Calculated properties

Within GFN1-xTB (tight binding), an indium dopant on a boron site (In_B) (site 2 of 3) in AlB5N6 in C2, monoclinic (1 out of 20) is found to have a calculated maximum bandgap in the neighbourhood of the Fermi energy of 2.934 eV and a calculated energy separation between the highest filled and lowest empty states of 2.934 eV.
Within RS-DDH, a mercury dopant on a gallium site (Hg_Ga) in Mg2GaSbN4 in Pmn2_1, orthorhombic (1 out of 4) (remark: doubtful) is found to have a calculated maximum bandgap in the neighbourhood of the Fermi energy of 1.273 eV.
Within hybrid DFT (HSE06), ordered CdS0.25Se0.75 in Pmn2_1, orthorhombic is found to have a calculated maximum bandgap in the neighbourhood of the Fermi energy of 1.687 eV and a calculated energy separation between the highest filled and lowest empty states of 1.687 eV.
Within hybrid DFT (HSE06), TlZnCl3 in C2/m, monoclinic is found to have a calculated maximum bandgap in the neighbourhood of the Fermi energy of 4.991 eV and a calculated energy separation between the highest filled and lowest empty states of 4.991 eV.
alpha-SnS was studied in r²SCAN-L, where its calculated maximum bandgap in the neighbourhood of the Fermi energy equals 1.127 eV and its calculated energy separation between the highest filled and lowest empty states equals 1.127 eV. Measurements on it find a band gap of 1.01 eV (powder, diffuse reflectance spectroscopy).
Within EV93, orthorhombic SrZrO3 in Pnma, orthorhombic is found to have a calculated maximum bandgap in the neighbourhood of the Fermi energy of 3.960 eV and a calculated energy separation between the highest filled and lowest empty states of 3.960 eV.
Within DFT (PBEsol), a neutral vacant iodine site (Va_I) (site 2 of 2) in CuGaCl2I2 in P1, triclinic (36 atoms per supercell) (remark: doubtful) is found to have a calculated maximum bandgap in the neighbourhood of the Fermi energy of 0.962 eV.
A platinum dopant on a beryllium site (Pt_Be) in beta-BeO (doped with 6.25% platinum) was studied in B3LYP (remark: doubtful), where its calculated maximum bandgap in the neighbourhood of the Fermi energy equals 2.424 eV. Experiment gives undoped BeO (P63mc) a band gap of 10.6 eV.